Calculated properties

rigid-ion Morse (force field) predicts that ordered Mg0.5Zn0.5O (space group Cm, monoclinic) has a volume per atom of 12 Å³ per atom.
TPSS predicts that ordered In1.5Al0.5BN3 (space group P31m, trigonal) has a volume per atom of 11 Å³ per atom.
MEAM (force field) gives MnCo2 (space group P-3m1) a volume per atom of 11 Å³ per atom.
r²SCAN gives cadmium oxide (space group Fm-3m, cubic) a volume per atom of 13 Å³ per atom. In experiments on it, the volume is 12.95 Å³/atom (diffraction).
LDA predicts that GaAlSb2 (space group P-4m2) has a volume per atom of 28 Å³ per atom.
PBEsol predicts that ordered Zn0.5Cd0.5GeAs2 (space group I-4, tetragonal) has a volume per atom of 24 Å³ per atom.
PBE gives Y3ScHfZrO10 (space group Cm) a volume per atom of 15 Å³ per atom.
PBEsol predicts that ordered Mg0.25Cd0.75Cu2 (space group P-4m2, tetragonal) has a volume per atom of 14 Å³ per atom.
rev-vdW-DF2 gives MnCdCl4 (space group P2/m, monoclinic) a volume per atom of 24 Å³ per atom.
PBEsol gives rock-salt zirconium nitride a volume per atom of 12 Å³ per atom. Experiment gives it a volume of 11.99 Å³/atom (diffraction).
PBEsol+D3(BJ) gives Zn6P3Br2Cl (space group P31m, trigonal) a volume per atom of 22 Å³ per atom.
PBEsol gives 4H-silver (space group P6_3/mmc, hexagonal) a volume per atom of 17 Å³ per atom. In experiments on it, the volume is 18.04 Å³/atom (diffraction).
LDA gives GST124 (space group R-3m, rhombohedral) a volume per atom of 29 Å³ per atom.
EAM (force field) predicts that CuPt2Co (space group Pmmm, orthorhombic) has a volume per atom of 13 Å³ per atom.
r²SCAN predicts that Heusler SnFe2Ti (space group Fm-3m, cubic) has a volume per atom of 13 Å³ per atom. Experiment gives it a volume of 13.96 Å³/atom (diffraction).
SevenNet-l3i5+D3(BJ) (machine-learned potential) gives AgNa3O (space group Pm-3m, cubic) a volume per atom of 20 Å³ per atom.
MACE-MPA-0 (machine-learned potential) predicts that ordered Ga0.6Al0.4As0.4Sb0.6 (space group Cm, monoclinic) has a volume per atom of 27 Å³ per atom.
PBE predicts that VTiO3 (space group R3c, rhombohedral) has a volume per atom of 10 Å³ per atom.
LDA gives ZnSnO3 (space group C2/m) a volume per atom of 12 Å³ per atom.
PET-OMAD-S (machine-learned potential) gives PbSnS2 (space group P4/mmm, tetragonal) a volume per atom of 25 Å³ per atom.
PBEsol predicts that ordered Si0.5Sn0.25Ge0.25 (space group Cm, monoclinic) has a volume per atom of 24 Å³ per atom.
r2SCAN+rVV10 gives ordered ZnS0.25Se0.5Te0.25 (space group P3m1, trigonal) a volume per atom of 23 Å³ per atom.
SevenNet-l3i5+D3(BJ) (machine-learned potential) gives BiSbSeTe2 (space group R3m) a volume per atom of 31 Å³ per atom.
PBE predicts that InAg3 (space group P-6m2, hexagonal) has a volume per atom of 20 Å³ per atom. Experimentally, InAg3 (Pm-3m) has a volume of 17.79 Å³/atom (diffraction).
PBEsol gives Co3Mn (space group P4/mmm, tetragonal) a volume per atom of 11 Å³ per atom.
r²SCAN predicts that MoTa (space group Pm-3m, cubic) has a volume per atom of 17 Å³ per atom.
PBEsol gives 2H-gallium arsenide a volume per atom of 23 Å³ per atom. Experiment gives GaAs (F-43m) a volume of 22.59 Å³/atom (diffraction).
SevenNet-0+D3(BJ) (machine-learned potential) predicts that BiSb3S3Te3 (space group Cm, monoclinic) has a volume per atom of 28 Å³ per atom.
r²SCAN gives AuNa3O (space group Pm-3m, cubic) a volume per atom of 19 Å³ per atom.
PBEsol predicts that Y2Ge2O7 (space group C2/m) has a volume per atom of 14 Å³ per atom. Experiment gives Y2Ge2O7 (P43212) a volume of 13.01 Å³/atom (295 K, diffraction).
MACE-MPA-0 (machine-learned potential) gives ordered HgS0.5Te0.25Se0.25 (space group Pm, monoclinic) a volume per atom of 31 Å³ per atom.
SevenNet-l3i5 (machine-learned potential) predicts that ordered NaZnAs0.5Sb0.5 (space group P4mm, tetragonal) has a volume per atom of 23 Å³ per atom.